Simulation summary

DFT (PBEsol) run on yttrium lutetium oxide YLuO₃ in R-3, rhombohedral, (0001) face, 9.9 Å film finished: ionisation energy = 3.52 eV
DFT (PBEsol) run on Pd-In-Bi compound Pd₈In₂Bi in P4/mmm, tetragonal, Bi(Pd)× defect (site 1 of 3), 33-atom cell finished: density of states within about 0.4 eV of the Fermi energy = 0.307 states/eV per atom
PET-OMAD-S (machine-learned potential) run on Ti₄Pd₂SiGe₃ in Amm2, orthorhombic finished: bulk modulus = 142 GPa
HSEsol run on CdSnAsSb(010) surface in Cc, monoclinic, 9.0 Å film finished: theoretical band gap = 1.00 eV
r2SCAN meta-GGA run on MnFe7 in Cmmm, (100) surface, 6.9 Å film finished: surface formation energy = 2.10 J/m2
HSE06 hybrid DFT run on YScTa₂Ir₄SbP₃ in Pm, monoclinic finished: theoretical band gap = 1.04 eV
r2SCAN meta-GGA run on Ir-Au-Rh compound Ir₁₃AuRh₂ in Cm, monoclinic, close pair finished: minimum Au–Au separation = 2.746 angstrom
HSE06 hybrid DFT run on Ba-Pt-Ga compound BaPt₂Ga₂, slab model of the (100) surface, about 9 Å thick, with Sn for the outermost Ga finished: density of states within about 0.2 eV of the Fermi energy = 0.469 states/eV per atom
HSE06 hybrid DFT run on gold antimonide Au₂Sb in P6₃/mmc, hexagonal, (0001) face, 17.1 Å film (remark: doubtful: it includes the strain energy of another functional's geometry) finished: surface formation energy = 1.05 J/m2
r²SCAN+rVV10 run on Cd2SnO4 in Pbam, Au substituting for Sn, 1 in 4 finished: net magnetic moment of the simulation cell (spin only) = 0.938 μ_B, maximum site-projected spin moment = 0.370 μ_B
mBJ run on HgBeS₂ in I4̄2d, beryllium-site silver, 1-in-8 replacement (remark: doubtful) finished: net magnetic moment of the simulation cell (spin only) = 1 μ_B
HSE06 hybrid DFT run on strontium bismuth iodide Sr₂BiI, slab model of the (11-20) surface, about 10 Å thick (on the ordered crystal's own axes), with As for the outermost Bi finished: CBM depth below vacuum = 2.15 eV
r2SCAN meta-GGA run on HgZn₂SSe₂(010) surface in Cm, monoclinic, 8.0 Å film finished: ionisation energy = 5.92 eV
r2SCAN meta-GGA run on SrGaSi in P-6m2, Ni substituting for Ga, 1 in 8 finished: unit cell dimension a = 4.170 angstrom, lattice parameter c = 4.729 angstrom, ⟨d⟩ from the doped site to its 3 NNs = 2.254 angstrom, atomic volume change ΔΩ/Ω0 = -0.516 %
PBEsol+DMFT run on TiW2CrN2 in P4mm, (110) surface, 6.3 Å film finished: max. long-lived d moment (PM state) = 0.262 μ_B, maximum instantaneous local moment of a d shell = 1.922 μ_B, ratio of the quasiparticle effective mass to the band mass = 1.123
r²SCAN+SOC run on rhodium bismuth sulfide Rh₃Bi₂S₂ in R-3m, rhombohedral finished: density of states within about 0.4 eV of the Fermi energy = 0.560 states/eV per atom
PET-MAD-S 1.6 (machine-learned potential) run on InGa₂As₂Sb in Imm2, orthorhombic finished: Voigt–Reuss–Hill shear modulus = 31.03 GPa, Young's modulus (Voigt–Reuss–Hill average) = 78.18 GPa, polycrystalline Poisson's ratio ν (Hill average) = 0.260, empirical-model Hv = 4.685 GPa, isotropic aggregate VP = 4.171 km s⁻¹, polycrystalline transverse sound velocity = 2.376 km s⁻¹
DFT-LDA run on tin selenide Sn₂Se₃ in Cc, monoclinic, V(Se)× defect (site 2 of 3), 30-atom cell, Se-rich (remark: doubtful: it includes the strain energy of another functional's geometry) finished: formation enthalpy = 0.93 eV
rVV10 run on MoV4SSe9 in R3m, neutral Se vacancy (site 3 of 9), 45-atom cell finished: density of states within about 0.4 eV of the Fermi energy = 0.416 states/eV per atom, spin polarisation in the vicinity of the Fermi level = -25.57 %, net magnetic moment of the simulation cell (spin only) = 9.567 μ_B, maximum site-projected spin moment = 0.920 μ_B
DFT-LDA run on K2ScTlI6 in R3, Br substituting for I (site 2 of 2), 1 in 24 (remark: doubtful: it includes the strain energy of another functional's geometry) finished: energy of substitution = -0.52 eV
AM05 run on Cu2SnS3 in Cmc21, (100) surface, 17.0 Å film finished: ionisation energy = 4.90 eV [experiment: Cu2SnS3 (Cc): ionisation energy 5.18 eV (powder, photoemission yield spectroscopy)]
r2SCAN meta-GGA run on orthorhombic perovskite CsPbCl₃ finished: electron effective mass m* = 0.92 m₀
DFT (PBEsol) run on La₄SiAs₂Se in P2/m, monoclinic (remark: doubtful: the average over energy may be far from the value at the Fermi level itself, and can even change the other way) finished: density of states within about 0.4 eV of the Fermi energy = 0.333 states/eV per atom
DFT-LDA run on Ag-Sn-Bi compound AgSnBi in I4mm, tetragonal (remark: doubtful) finished: mean Fermi velocity ⟨vF⟩ = 8.106 10⁵ m/s
DFT-LDA run on Si₇CGe₆ in R3, rhombohedral, Al(Si) defect (site 3 of 3), 1 in 14 finished: energy of substitution = 0.69 eV
PET-OMat-S (machine-learned potential) run on Co-Ir-Ru compound CoIrRu₁₆ in C2/m, monoclinic finished: mean atomic volume = 13.7 Å^3/atom
HSE06+D3(BJ) run on In₈Te₃Se₄S in P3m1, trigonal, S(Te)× defect (site 2 of 3), 48-atom cell finished: theoretical widest gap in the density of states around EF = 0.838 eV, theoretical gap between the highest occupied and lowest unoccupied levels = 0.838 eV
DFT (PBEsol) run on zirconium tin oxide ZrSn₂O₆ in P-31m, trigonal, V(Sn)× defect, 27-atom cell finished: net magnetic moment of the simulation cell (spin only) = 3.998 μ_B, maximum site-projected spin moment = 0.371 μ_B
HSE06 hybrid DFT run on titanium cobalt nickel silicide TiCo₂NiSi₂ in Pmn2₁, orthorhombic finished: theoretical band gap = 0.00 eV
HSE06 hybrid DFT run on Ta-Mo-Cr compound Ta₄MoCr in P4/mmm, tetragonal, (110) face, 11.2 Å film finished: density of states within about 0.2 eV of the Fermi energy = 0.585 states/eV per atom
r²SCAN+D3(BJ) run on stannite Cu₂ZnSiTe₄, Zr(Zn) defect, 1 in 5 (remark: doubtful: the run may have ended in a false, metastable or unconverged electronic or spin state) finished: theoretical widest gap in the density of states around EF = 0.342 eV, theoretical gap between the highest occupied and lowest unoccupied levels = 0.000 eV [experiment: undoped Cu2ZnSiTe4 (stannite, I-42m): band gap 1.47 eV (300 K, direct)]
DFT (PBEsol) run on sodium lanthanum thallium telluride NaLa₂TlTe₄ in P2/m, monoclinic finished: theoretical widest gap in the density of states around EF = 0.875 eV, theoretical gap between the highest occupied and lowest unoccupied levels = 0.875 eV